At the DFT (r2SCAN) level, Rb<sub>2</sub>Ti<sub>4</sub>O<sub>9</sub> [C2/m, No. 12] shows a K/μ of 2.04, a longitudinal sound velocity of 5.58 km s⁻¹, a sound velocity v<sub>T</sub> (shear mode) of 3.03 km s⁻¹, an average sound speed v<sub>avg</sub> of 3.39 km s⁻¹, a Debye characteristic temperature of 418 K and a minimum lattice thermal conductivity κ<sub>min</sub> of 1.1 W/m-K.

At the DFT (r2SCAN) level, La<sub>4</sub>Ag<sub>2</sub>O [I4/mmm, No. 139] (remark: metallic, and in good metals electrons carry most of the heat) shows a K/μ of 3.22, a longitudinal sound velocity of 3.59 km s⁻¹, a sound velocity v<sub>T</sub> (shear mode) of 1.68 km s⁻¹, an average sound speed v<sub>avg</sub> of 1.89 km s⁻¹, a Debye characteristic temperature of 187 K and a minimum lattice thermal conductivity κ<sub>min</sub> of 0.42 W/m-K.

According to DFT (r2SCAN), Sr<sub>2</sub>NiPt<sub>4</sub>Ga<sub>3</sub> [P-4m2, No. 115] has a net magnetic moment μ of 0.1 μB/atom.

At the DFT (r2SCAN) level, FeAsP [P2/m, No. 10] shows a Bader partial charge averaged over Fe sites of 0.34 e, a Bader partial charge averaged over As sites of -0.09 e and a Bader partial charge averaged over P sites of -0.25 e.

According to r2SCAN+rVV10, Sn<sub>4</sub>PSe<sub>3</sub> [I4/mmm, No. 139] has an average volume per atom of 25 Å3/atom.

According to DFT (r2SCAN), Ti<sub>4</sub>RuZn<sub>3</sub> [P4/mmm, No. 123] has a Bader partial charge averaged over Ti sites of 1.20 e, a Bader partial charge averaged over Ru sites of -1.65 e and a Bader partial charge averaged over Zn sites of -1.06 e.

At the DFT (r2SCAN) level, CoNiCuGe<sub>2</sub> [Pmma, No. 51] shows a DOS at E<sub>F</sub> of 0.41 per eV per atom.

According to DFT (r2SCAN), Cd4BeS5 [I-4] has an energy separation between the two highest valence bands of 0.00 eV.

At the r2SCAN+rVV10 level, BaAu2GeTe2S2 [C2] shows a stiffness coefficient c<sub>11</sub> of 46.2 GPa, a stiffness coefficient c<sub>12</sub> of 21.3 GPa, a stiffness coefficient c<sub>13</sub> of 25.5 GPa, a stiffness coefficient c<sub>22</sub> of 41.1 GPa, a stiffness coefficient c<sub>23</sub> of 19.7 GPa and a stiffness coefficient c<sub>33</sub> of 64.3 GPa.

In the lab, SrPt4Ge12 (Im-3) shows a Debye temperature of 220 K (polycrystal, calorimetric, T^3 term of the normal-state heat capacity below 6 K). At the DFT (r2SCAN) level, SrPt4Ge12 [Im-3] (remark: metallic, and in good metals electrons carry most of the heat) shows an electronic thermal conductivity from the Wiedemann–Franz law at 300 K of 8.0 W/m-K, a K/μ of 7.02, a longitudinal sound velocity of 3.87 km s⁻¹, a sound velocity v<sub>T</sub> (shear mode) of 1.34 km s⁻¹, an average sound speed v<sub>avg</sub> of 1.52 km s⁻¹, a Debye characteristic temperature of 169 K and a minimum lattice thermal conductivity κ<sub>min</sub> of 0.51 W/m-K.

At the DFT (r2SCAN) level, AgMg(SO<sub>4</sub>)<sub>2</sub> [P-1, No. 2] shows an energy above the hull (EAH) of 65 meV per atom, a cohesive energy of 4.28 eV/atom and a density of 3.68 g/cm^3.

According to DFT (r2SCAN), YMg<sub>4</sub>Zn [Pmma, No. 51] has a modulus of elasticity in shear of 23.9 GPa, a Young's modulus (Y) of 61.3 GPa, a Poisson's ratio of 0.28, a density of 3.06 g/cm^3, a bulk modulus under hydrostatic loading of 46.7 GPa and a universal elastic anisotropy index of 4.8.

At the r2SCAN+rVV10 level, K3P11 [Pbcn] shows a B<sub>0</sub> of 16 GPa.

According to DFT (r2SCAN), CoTeS<sub>2</sub> [R-3m, No. 166] (remark: elastically unstable) has a density of 5.43 g/cm^3.

At the DFT (r2SCAN) level, YSc4S6 [Cmcm] shows a number of 4d electrons per yttrium atom in filled states of 1.8, a number of 3d electrons per scandium atom in filled states of 1.9, a number of 3p electrons per sulfur atom in filled states of 4.8 and a mean energy of the filled sulfur 3p states measured from the Fermi level of -4.92 eV.

At the r2SCAN+U shifted to the HSE06 gap level, CuFe<sub>2</sub>O<sub>4</sub> [P4<sub>1</sub>22, No. 91] shows a static refractive index n(0) of 2.15, a high-frequency relative permittivity of 4.63, a refractive index n (λ = 589 nm) of 2.22, an optical anisotropy Δn in the long-wavelength limit of 0.142, a birefringence at 589 nm of 0.160 and a V<sub>d</sub> of 22.

At the DFT (r2SCAN) level, Zr<sub>3</sub>GeC [Cmcm, No. 63] shows an average volume per atom of 18 Å3/atom.

According to DFT (r2SCAN), Ba<sub>2</sub>AuSi<sub>3</sub> [Fmmm, No. 69] has a B<sub>0</sub> of 63 GPa.

At the r2SCAN+rVV10 level, Sr2AlSbTe5 [Cmc21] shows an a-axis electron effective mass of 0.17 mₑ, an electron effective mass along c of 1.3 mₑ and an effective electron mass in the b direction of 3.0 mₑ.

According to r2SCAN+U, Mn<sub>2</sub>ScInO<sub>6</sub> [R3, No. 146] has a pressure coefficient of the band gap dE_g/dP of -19.2 meV/GPa, a computed change in band gap per unit volumetric strain of 3.28 eV, a computed change in the smallest direct energy gap per unit volumetric strain of 3.15 eV, a logarithmic volume derivative of the magnetic moment of 0.19 and a bulk modulus under hydrostatic loading of 171 GPa.

At the DFT (r2SCAN) level, Pt<sub>3</sub>Cu<sub>2</sub>Au [P-3m1, No. 164] shows a real permittivity ε′ at 633 nm of -13 and an imaginary part of the dielectric function at 633 nm of 18.

At the r2SCAN+U level, NaMn3V4O12 [C2/m] shows a formation energy of -2.3 eV/atom.

According to r2SCAN+U, Ra<sub>2</sub>Cu<sub>2</sub>VF<sub>12</sub> [P-1, No. 2] has an on-site magnetic moment m_Cu of 0.79 μ_B and an on-site magnetic moment m_V of -0.77 μ_B.

According to r2SCAN+rVV10, (ClO<sub>2</sub>)NbF<sub>6</sub> [Pmmn, No. 59] has a Cl quadrupolar coupling magnitude of 39.6 MHz, a highest Cl NQR frequency of 19.9 MHz, a V<sub>zz</sub>(O) of -15.6 ×10²¹ V/m², an electric field gradient asymmetry η at the oxygen nucleus of 0.36, an O quadrupolar coupling magnitude of 9.66 MHz and a highest O NQR frequency of 2.83 MHz.